Computed values

According to PET-OMAD-S+D3(BJ) (machine-learned potential), NaCl-type SrS has a volume of 25.6 Å³/atom. In the lab, it shows a volume of 27.26 Å³/atom (diffraction).